Computed values

At the HSE06+D3(BJ) level, cubic gold monosulfide (space group No. 225) shows a calculated band gap of 0.00 eV.

At the r²SCAN-L level, HfZrTa4Mo2C6 (space group Pm) shows a calculated band gap of 0.00 eV.

According to r2SCAN, hexagonal Hf₂Zr₂Al₃ (space group No. 191) ((0001)-plane biaxial strain: +1%) has a calculated band gap of 0.00 eV.

At the HSE06 level, roquesite (copper indium sulfide) (+1% uniaxial deformation along [100]) shows a calculated band gap of 1.20 eV. In the lab, unstrained CuInS2 (chalcopyrite, I-42d) shows a band gap of 1.53 eV (single crystal, 300 K, spectroscopic ellipsometry).

At the optB88-vdW level, filled skutterudite LaOs₄As₁₂ (-0.8% uniaxial deformation along [111]) shows a calculated band gap of 0.00 eV. As measured, unstrained LaOs4As12 (Im-3) has a band gap of 0 eV (a metal, no gap).

According to LDA, rhombohedral Mn₆Te₅S (space group No. 146) (uniaxial [112̄0] strain of +1.6%, laterally clamped) (remark: doubtful: the gap is so narrow that the bands may be crossed or inverted) has a calculated band gap of 0.10 eV.

At the HSE06 level, LaAu4In3 (space group P4/mmm) shows a calculated band gap of 0.00 eV.

At the HSE06 level, TiPt2Al (space group P4/mmm) (on the lattice of TiCu2Al) shows a calculated band gap of 0.00 eV.

According to r2SCAN, tetragonal Sc₅Ag₄Zn (space group No. 123) (-3% uniaxial deformation along [110]) has a calculated band gap of 0.00 eV.

At the PBEsol level, tetragonal PdNi₂In (space group No. 123) ((001)-plane biaxial strain: +1%) shows a calculated band gap of 0.00 eV.

At the MGGAC level, tetragonal NbAu₆Zn (space group No. 123) shows a calculated band gap of 0.00 eV.

According to HSE06, stannite-type Cu₂ZnGeTe₄ has a calculated band gap of 0.39 eV.

At the HSE06+D3(BJ) level, Ga7AlTe2Se6 (space group P3m1) (+2% uniaxial strain along [1-100]) shows a calculated band gap of 1.39 eV.

According to HSE06, Ag2ClI (space group P3m1) (+1.5% uniaxial strain along [11-20], other dimensions held) has a calculated band gap of 1.67 eV.

At the HSE06 level, ThSi2-type yttrium disilicide ((110)-plane biaxial strain: +1%) shows a calculated band gap of 0.00 eV. Measurements on unstrained YSi2 (phase not stated) find a band gap of 0 eV (metallic, no gap).

At the PBEsol level, Hf2TiCrN4 (space group Imma) (Imma order with 62% unlike pairs) shows a calculated band gap of 0.00 eV.